First-principles data

Q: What does TPSSh give for a neutral Pd monovacancy (V_Pd) in monoclinic Pd2US4 in C2/c (28-site supercell) (remark: doubtful)?
A: The calculated widest gap near the Fermi level is 0.607 eV and the calculated gap between filled and empty levels is 0.607 eV.

Q: What does LDA give for cubic boron arsenide in F-43m?
A: The calculated widest gap near the Fermi level is 1.338 eV and the calculated gap between filled and empty levels is 1.338 eV.
In experiments on it, the band gap is 1.82 eV (cubic (zinc blende), single crystal, 300 K, UV-visible absorption).

Task: estimate the HSE06 result for Re replacing W (Re_W) in tetragonal tungsten trioxide in P-421m (1 in every 8 substituted).
Answer: calculated widest gap near the Fermi level 1.702 eV and calculated gap between filled and empty levels 0.000 eV
As measured, undoped WO3 (P21/c) has a band gap of 2.7 eV.

Q: What does r²SCAN+SOC give for Cs replacing Ba (Cs_Ba) in orthorhombic La2MgBaO5 in Immm (1 in every 5 substituted)?
A: The calculated widest gap near the Fermi level is 3.320 eV and the calculated gap between filled and empty levels is 0.000 eV.

Q: What does PBEsol give for neutral interstitial Sr (Sr_i) in triclinic strontium pyrovanadate in P-1 (44-site supercell) (remark: doubtful)?
A: The calculated widest gap near the Fermi level is 2.307 eV.

Q: What does HSE06 give for a neutral Br monovacancy (V_Br) (site 1 of 2) in rhombohedral NiSc7Br12 in R-3 (40-site supercell) (remark: doubtful)?
A: The calculated widest gap near the Fermi level is 0.796 eV and the calculated gap between filled and empty levels is 0.796 eV.

Q: What does r2SCAN give for a 2D sheet of ordered ZrS1.75Se0.25?
A: The calculated widest gap near the Fermi level is 1.403 eV and the calculated gap between filled and empty levels is 1.403 eV.

Q: What does MVS give for Ga substituting for B (site 1 of 2) in YAB (YAl3B4O12) in R32 (1 in 8)?
A: The calculated widest gap near the Fermi level is 5.715 eV and the calculated gap between filled and empty levels is 5.715 eV.
In the lab, undoped YAl3B4O12 (R32) shows an optical gap of 7.5 eV (ultraviolet transmission cutoff).

Q: What does r²SCAN+rVV10 give for a neutral Se monovacancy (V_Se) (site 2 of 7) in monoclinic ordered W0.75Mo0.25S0.25Se1.75 in Pm (24-site supercell)?
A: The calculated widest gap near the Fermi level is 0.341 eV and the calculated gap between filled and empty levels is 0.341 eV.

Task: estimate the DSH result for O replacing N (O_N) (site 1 of 3) in orthorhombic CrMg2SrN4 in Pmn21 (1 in every 16 substituted).
Answer: calculated widest gap near the Fermi level 3.123 eV, calculated gap between filled and empty levels 3.123 eV, net spin moment of the cell 1 μB and largest spin moment on one atom 1.128 μB

Task: estimate the r²SCAN+rVV10 result for monoclinic CoCu2SiO5 in C2/m.
Answer: calculated widest gap near the Fermi level 0.439 eV and calculated gap between filled and empty levels 0.439 eV

Task: estimate the SOGGA result for triclinic tellurium tetraiodide in P-1.
Answer: calculated widest gap near the Fermi level 1.031 eV and calculated gap between filled and empty levels 1.031 eV

Q: What does M08-HX give for Hf replacing Ga (Hf_Ga) (site 2 of 2) in 3R-gallium selenide (1 in every 14 substituted) (remark: doubtful)?
A: The calculated widest gap near the Fermi level is 2.724 eV.
When undoped GaSe (R3m) is measured, the band gap is 2.0 eV.

Task: estimate the N12 result for a neutral Mn monovacancy (V_Mn) in monoclinic MnMg2BaSe4 in P21/m (32-site supercell) (remark: doubtful: the moment doesn't fit the electron count, so bands are partly filled on this k-mesh).
Answer: calculated widest gap near the Fermi level 0.279 eV and calculated gap between filled and empty levels 0.000 eV

Task: estimate the RS-DDH result for neutral interstitial O (O_i) in rhombohedral NbBiSr2O6 in R3 (30-site supercell) (remark: doubtful).
Answer: calculated widest gap near the Fermi level 1.778 eV

Task: estimate the HSE06 result for a neutral Te monovacancy (V_Te) in monoclinic ZrLi2Rb2Te4 in C2 (36-site supercell).
Answer: calculated widest gap near the Fermi level 1.312 eV and calculated gap between filled and empty levels 1.239 eV

Q: What does HSE06 give for neutral Ar in an interstitial position (Ar_i) in cubic Zn2Hg2OF6 in Fd-3m (44-site supercell)?
A: The calculated widest gap near the Fermi level is 2.420 eV and the calculated gap between filled and empty levels is 2.420 eV.

Q: What does AM05 give for a neutral O interstitial in Li6PO5Br in F-43m (52-atom cell) (remark: doubtful: the run may have ended in a false, metastable or unconverged electronic or spin state)?
A: The calculated widest gap near the Fermi level is 5.008 eV and the calculated gap between filled and empty levels is 0.000 eV.

Task: estimate the PBEsol result for Fe substituting for Si in α-cristobalite SiO2 in P41212 (25% Fe).
Answer: calculated widest gap near the Fermi level 2.210 eV and calculated gap between filled and empty levels 0.707 eV
In experiments on undoped SiO2 (quartz, P3121), the band gap is 9.0 eV (approximate).

Q: What does DD-PBE0 give for Br replacing I (Br_I) in tetragonal MgRb2Cl2I2 in I4/mmm (1 in every 10 substituted)?
A: The calculated widest gap near the Fermi level is 5.977 eV and the calculated gap between filled and empty levels is 5.977 eV.

Task: estimate the HSE06 result for Bi replacing As (Bi_As) in monoclinic CuAsTe3 in P21 (1 in every 8 substituted) (remark: doubtful).
Answer: calculated widest gap near the Fermi level 0.374 eV and calculated gap between filled and empty levels 0.374 eV

Task: estimate the M11-L result for silicon-I.
Answer: calculated widest gap near the Fermi level 1.173 eV and calculated gap between filled and empty levels 1.173 eV
Experiment gives it a band gap of 1.12 eV (cubic, 298 K).

Task: estimate the PBEsol result for Li replacing Na (Li_Na) (site 4 of 4) in monoclinic MgNa4Ge2Se6 in C2 (1 in every 8 substituted).
Answer: calculated widest gap near the Fermi level 1.913 eV and calculated gap between filled and empty levels 1.913 eV
As measured, undoped MgNa4Ge2Se6 (C2) has a band gap of 2.53 eV.

Task: estimate the r²SCAN0 result for rhombohedral cesium hexachloroniobate(V) in R-3m.
Answer: calculated widest gap near the Fermi level 4.136 eV and calculated gap between filled and empty levels 4.136 eV